Computed values

According to Stillinger-Weber (force field), CdZn5Se4Te2 in P31m (+0.8% biaxial strain in the (0001) plane) has a strain-induced change in total energy of 1.373 meV per atom and an average in-plane normal stress (+ tensile, − compressive) of 1.067 GPa.
According to PET-OMat-S (machine-learned potential), AgNi2IO6 in R3 (-1% biaxial strain in the (0001) plane) (remark: not the ground state) has a cell volume per atom of 11.8 Å^3/atom.
At the PET-OMat-S (machine-learned potential) level, VNiSi in Pnma (-1% biaxial strain in the (010) plane) shows a strain-induced change in total energy of 2.255 meV per atom and an average in-plane normal stress (+ tensile, − compressive) of -2.971 GPa.
At the DFT-PBEsol level, V2AgO6 in P-1 shows a maximum local spin moment of 0.413 μ_B.
According to DFT-PBEsol, W2RuCo3 in R-3m (remark: doubtful: two programs disagree under PBEsol) has a maximum local spin moment of 0.189 μ_B.
At the DFT (r2SCAN) level, Y2Pt3Pd3 in Pmmm (+2% biaxial strain in the (001) plane) shows a cell volume per atom of 17.5 Å^3/atom.
At the DFT (r2SCAN) level, TiNiAl6 in C2/m (at 10 GPa) shows a longest Ti bond length in the first coordination shell of 2.756 Å and a volumetric change of -7.161 %.
At the r2SCAN+D4 level, 27H-SiC (+0.5% uniaxial strain along [11-20]) shows a cell volume per atom of 10.3 Å^3/atom. Measurements on unstrained SiC (R3m) find a volume of 10.36 Å³/atom (diffraction).
According to SevenNet-l3i5 (machine-learned potential), HfTiCSi in R3m has a B0 of 169 GPa.
At the DFT-PBEsol level, P3Cl14Br in I4/m (remark: doubtful) shows a hole eff. mass (directional harmonic avg.) of 2.772 m_e.
According to MACE-MPA-0 (machine-learned potential), Ni2MnSb in Pm-3m (-3.6% biaxial strain in the (001) plane) has a cell volume per atom of 14.3 Å^3/atom. In the lab, unstrained Ni2MnSb (Fm-3m) shows a volume of 13.50 Å³/atom (diffraction).
According to hybrid DFT (HSE06), AgScSe2 in P42/m has a density ρ of 3.844 g/cm^3, an average nearest-neighbor distance ⟨dNN⟩ of 2.521 Å, a lattice constant a of 6.262 Å, a cell parameter along the c axis of 6.848 Å and a mean distance between the scandium site and the 4 closest atoms of 2.589 Å. Experimentally, AgScSe2 (orthorhombic, AgErSe2 type, P212121) has a density of 5.33 g/cm³ (X-ray density).
According to PET-MAD-S 1.6 (machine-learned potential), Mg3HgZnS5 in R3m has a cell volume per atom of 22.7 Å^3/atom.
According to DFT-PBEsol, YGaN2 in C2/m has a hole eff. mass (directional harmonic avg.) of 0.549 m_e.
At the r2SCAN+rVV10 level, LuGaH4F2 in I4/mmm shows a computed bandgap of 2.52 eV.
According to MACE-MPA-0 (machine-learned potential), Na2CuAsO4 in P1 (remark: doubtful) has a cell volume per atom of 14.2 Å^3/atom.